First-principles data

Q: What does r2SCAN+rVV10 give for AgAlS2(101) [I-42d] grown on MgSiAs2(101) [I-42d], fit 2?
A: The reversible work per unit area to separate the interface into two free surfaces is 0.99 J/m^2 and the interface dipole potential step is 0.79 eV.

Q: What does DFT (r2SCAN) give for ordered Ba0.75Ca0.25Ag in P4/mmm?
A: The energy of the lowest-lying plasmon is 6.64 eV.

Q: What does r2SCAN+rVV10 give for Nb4O5(201) [P42/nmc] grown on WSe2(0001) [P63/mmc]?
A: The interface dipole barrier is -0.26 eV.

Task: estimate the r2SCAN+rVV10 result for Pnna SnWO4(010) on Fm-3m Rb2O(111).
Answer: interface dipole barrier 2.74 eV

Q: What does r2SCAN + spin-orbit coupling give for YMgCo in Cmcm?
A: The anisotropy constant K is 0.11 MJ/m³ and the MAE is 0.046 meV per magnetic atom.

Q: What does DFT (r2SCAN) give for ordered Cd0.5Zn0.5S in Pmc21?
A: The hole-polaron mass m_pol is 1.1 m_e.

Task: estimate the r2SCAN+U result for quadruple perovskite PrCu3Fe4O12 (for T = 300 K).
Answer: four-phonon share of heat-carrying phonon scattering in per cent 5 and percentage contribution of tunneling to thermal conductivity 5

Task: estimate the r2SCAN+rVV10 result for the 189Os Mössbauer spectrum of OsBr6Cl in C2/c.
Answer: Os Mössbauer quadrupole coupling constant e²qQ 14.22 mm/s, zz component of the Os electric-field-gradient tensor in its principal axis system 20.0 ×10²¹ V/m² and Os quadrupolar asymmetry parameter ηQ 0.12

Task: estimate the DFT (r2SCAN) result for SrPtCu2 in R3m.
Answer: zz component of the Pt electric-field-gradient tensor in its principal axis system 27.0 ×10²¹ V/m² and Pt quadrupolar asymmetry parameter ηQ 0.00

Q: What does DFT (r2SCAN) give for BaYSi4N7 in P63mc?
A: The hole-polaron mass m_pol is 4.6 m_e.

Task: estimate the DFT (r2SCAN) result for Au2GeBi in R-3m.
Answer: zz component of the Au electric-field-gradient tensor in its principal axis system 1.65 ×10²¹ V/m², Au quadrupolar asymmetry parameter ηQ 0.00, size of the Au NMR quadrupolar coupling CQ 21.8 MHz and highest pure quadrupole resonance frequency of gold 10.9 MHz

Q: What does r2SCAN + spin-orbit coupling give for Ni3Pt2 in P-1?
A: The anisotropy constant K is 0.74 MJ/m³, the MAE is 0.098 meV per magnetic atom, the μ₀H_K is 3.1 T, the hardness parameter κ is 1.63 and the BH_max limit is 70 kJ/m³.

Q: What does r2SCAN+U give for Fe(SO4)F in C2/c (for T = 600 K)?
A: The phononic part of the thermal conductivity is 2.7 W m⁻¹ K⁻¹, the lattice thermal conductivity κl in the absence of isotopic disorder is 2.7 W m⁻¹ K⁻¹, the lattice thermal conductivity of a polycrystal with 100 nm grains is 2.3 W m⁻¹ K⁻¹, the lattice thermal diffusivity is 0.87 mm²/s and the anharmonic linewidth/frequency (heat-capacity-weighted, %) is 4.3.

Q: What does r2SCAN + spin-orbit coupling give for SrVAsO6 in P-31c (remark: The holes are so heavy that they may hop rather than move in bands, which the calculation assumes)?
A: The intrinsic carrier density at 900 K is 4.6e+15 per cm³.

Q: What does DFT (r2SCAN) give for sinoite (Si2ON2) (remark: signs depend on the cell's orientation)?
A: The ionic contribution to the clamped EO tensor element r42 is -0.12 pm/V and the ionic contribution to the clamped EO tensor element r33 is -0.01 pm/V.

Task: estimate the DFT (r2SCAN) result for Ca2PtIn6 in P-3m1.
Answer: zz component of the Pt electric-field-gradient tensor in its principal axis system -5.08 ×10²¹ V/m² and Pt quadrupolar asymmetry parameter ηQ 0.00

Task: estimate the DD-RSH-CAM result for Cr on In's site in In2TeO6 in P321 (site 3f at 0.71 0 0.5) (remark: further charges may be stable).
Answer: (+/2+) defect level above the top of the valence band 0.58 eV

Q: What does DFT (r2SCAN) give for FeNb2S4 in P-3m1?
A: The Néel transition temperature is 87 K, the T_ord (mean field) is 111 K, the θCW is 79 K and the total magnon bandwidth W_mag is 23 meV.

Q: What does DFT (r2SCAN) give for BaSb2B2O7 in R32 (for T = 300 K)?
A: The lattice thermal conductivity κL of an individual 100 nm crystallite along the a axis is 1.8 W m⁻¹ K⁻¹, the lattice thermal conductivity along the b axis within a single 100 nm grain is 1.8 W m⁻¹ K⁻¹ and the lattice contribution to the thermal conductivity along c within one grain of size 100 nm is 0.94 W m⁻¹ K⁻¹.

Task: estimate the r2SCAN+rVV10 with HSE06 band edges result for a selenium-for-chlorine substitution in CdC4N2H4Cl2 in C2/m (at the chemical potentials of the host's decomposition phases).
Answer: defect formation energy at the valence band maximum (q = +2) 0.74 eV and defect formation energy at the valence band maximum (q = +1) 0.45 eV

Q: What does optB86b-vdW give for bcc Li?
A: The polycrystalline shear modulus G is 4.45 GPa, the aggregate Young's modulus is 12.0 GPa, the isotropic Poisson ratio ν is 0.351, the elastic stiffness coefficient c11 is 14.5 GPa, the elastic stiffness coefficient c12 is 12.9 GPa and the elastic stiffness coefficient c13 is 12.9 GPa.
Experimentally, it has a shear modulus of 4.24 GPa, a Young's modulus of 11.7 GPa (bcc), a Poisson's ratio of 0.346 (Voigt-Reuss-Hill average of measured elastic constants), a C11 of 13.5 GPa (bcc, 298 K) and a C12 of 11.44 GPa (bcc, single crystal, 298 K).

Q: What does r2SCAN+rVV10 shifted to the HSE06 gap give for K4AgBr6 in P4/mnc?
A: The α_direct at λ = 589 nm is 19 per μm.

Q: What does DFT (r2SCAN) give for the 197Au Mössbauer spectrum of Mg6PtAu in R-3m?
A: The electric quadrupole splitting at the gold nucleus is 0.07 mm/s.

Task: estimate the DFT (r2SCAN) result for MgHfAu2 in P4/mmm.
Answer: zz component of the Hf electric-field-gradient tensor in its principal axis system 5.56 ×10²¹ V/m²